According to MACE-MPA-0 (machine-learned potential), L12 Pt3Zn ([001] axis strained uniaxially by +2%) has an atomic volume of 15.2 Å³ per atom. Experimentally, unstrained Pt3Zn (Pm-3m) has a volume of 14.75 Å³/atom (diffraction).
At the HSEsol level, Sn4SSe2Te [Pmm2] (+2% biaxial strain in the (001) plane) (remark: doubtful: the step to a band edge, which was taken from another method's bands, may not hold here) shows a calculated E_g of 0.00 eV.
According to PBE+D3(BJ), 4H-SnS2 has an atomic volume of 22.6 Å³ per atom.
According to LDA, Ge4S2SeTe [Pm] (remark: doubtful: it includes the strain energy of another functional's geometry) has a formation energy of -0.21 eV per atom.
At the rigid-ion Morse (force field) level, Sr3SnTiO7 [I4mm] shows a stiffness matrix element C44 of 57.43 GPa, a VRH Poisson's ratio of 0.276, a longitudinal wave speed c_L in a polycrystal of 6.348 km s⁻¹, a polycrystalline transverse sound velocity of 3.531 km s⁻¹ and an elastic-constant Debye temperature T_D of 488.2 K.
According to PBE+U, Rb2Ni3ZrF12 [R-3m] has an atomic volume of 16.8 Å³ per atom.
According to PBE+U, Ba4V3O10 [Fmm2] has a formation energy of -2.91 eV per atom.
According to mBJ, ZnSnPAs [I212121] (ε = +1.5% along [001], all other strain components zero) has a calculated E_g (direct) of 1.078 eV.
According to GGA-PBEsol, rock-salt TiN [Fm-3m] has an atomic volume of 9.3 Å³ per atom. When TiN (Fm-3m) is measured, the volume is 9.51 Å³/atom (diffraction).
According to r2SCAN+SOC, PdAu4Cu3Sn4 [C2/m] has a DOS within ~0.4 eV of E_F of 0.318 states/eV per atom.
At the PBE+U level, CaCr2P2O10 [Fddd] shows a maximum site-projected spin moment of 2.570 Bohr magnetons.
According to r²SCAN, WMo [Ama2] has a DOS within ~0.2 eV of E_F of 0.367 states/eV per atom.
According to WC, PdCoOSe [R3m] (+1.5% uniaxial strain along [0001], other dimensions held) has a DOS within ~0.2 eV of E_F of 0.729 states/eV per atom and an average electron speed at the Fermi level of 1.950 10⁵ m/s.
According to GGA-PBE, Mg3Be3Zn2S8 [C2/m] (at 8 GPa) has a length of lattice vector a of 22.79 Å, a b-axis lattice constant of 3.369 Å, a c-axis lattice parameter of 6.087 Å, a density of 3.486 g/cm3, an average nearest-neighbor distance ⟨d_NN⟩ of 2.304 Å and a shortest center-to-vertex distance in the Mg coordination polyhedron of 2.437 Å.
According to GGA-PBE, NiFe [R-3m] ([0001] axis strained uniaxially by -0.5%) has a net magnetization of 1.60 Bohr magnetons per atom. Experimentally, unstrained NiFe (alloy, Fm-3m) has a saturation moment per atom of 1.64 μB (magnetic induction).
At the r²SCAN level, Li4Mg2SiGeO8 [Pm] (remark: doubtful: it includes the strain energy of another functional's geometry) shows a formation energy of -2.58 eV per atom.
According to PET-OMAD-S (machine-learned potential), InGaNSb [P3m1] (remark: without LO-TO splitting) has an ω_max(Γ) of 674 cm-1.
At the GGA-PBEsol level, matlockite-type SrFCl [P4/nmm] ([100] axis strained uniaxially by +3%) (remark: without LO-TO splitting) shows an ω_max(Γ) of 305 cm-1.
According to rVV10, CuInGaO4 [R3m] (remark: doubtful: it includes the strain energy of another functional's geometry) has a formation energy of -1.48 eV per atom.
According to GGA-PBEsol, Sc2Pt8GaSb [R3m] (3 GPa) has an atomic volume of 17.1 Å³ per atom.
According to GGA-PBEsol, SnGeSiN4 [Pm] has an effective mass of electrons of 0.28 m0.
According to GFN1-xTB (tight binding), Sn2GeSi2 [R3m] (ε_biax = -2% in the (0001) plane) has a strain energy E_s of 7.721 meV/atom and a direction-averaged in-plane stress σ_ip (positive for tension) of -2.273 GPa.
At the GGA-PBE level, Si2GeSn [P3m1] ([11-20] axis strained uniaxially by +1.6%) shows a DOS within ~0.2 eV of E_F of 0.049 states/eV per atom, a strain energy E_s of 2.076 meV/atom and a uniaxial stress (tension positive) of 1.656 GPa.
According to PET-OMat-S (machine-learned potential), Ba3Ti3O8 [C2/m] ([100] axis strained uniaxially by +1%) has a strain energy E_s of 0.794 meV/atom and a uniaxial stress (tension positive) of 1.759 GPa.
According to PET-OMat-S (machine-learned potential), NdFeCuSi3 [P-6m2] has a bulk modulus of 127 GPa.
According to PBE+D3(BJ), NbPtTe4 [P2/m] has an atomic volume of 25.7 Å³ per atom.
At the GGA-PBE level, EuMnO2 [R-3m] (-1% biaxial strain in the (0001) plane) (remark: not the ground state; doubtful) shows a DOS within ~0.2 eV of E_F of 0.846 states/eV per atom and a spin polarization near the Fermi level of 64.41 %.
According to MACE-MPA-0 (machine-learned potential), CdHgTe2 [P4/mmm] has a bulk modulus of 42 GPa.
According to PET-OMat-S (machine-learned potential), HfSnO4 [Cmmm] (-2.25% biaxial (001) strain at constant perpendicular cell length) has a strain energy E_s of 17.26 meV/atom and a direction-averaged in-plane stress σ_ip (positive for tension) of -10.24 GPa.
At the r²SCAN level, Al2SiGeO7 [Cm] shows a calculated E_g (direct) of 4.459 eV.
At the r²SCAN level, CdSnO2 [P21/m] (4 GPa) shows a longest O bond length in the first coordination shell of 2.393 Å and a (V − V_0)/V_0 of -5.858 %.
At the GGA-PBE level, AlWMo [Imm2] (at 8 GPa) shows an atomic volume of 15.2 Å³ per atom.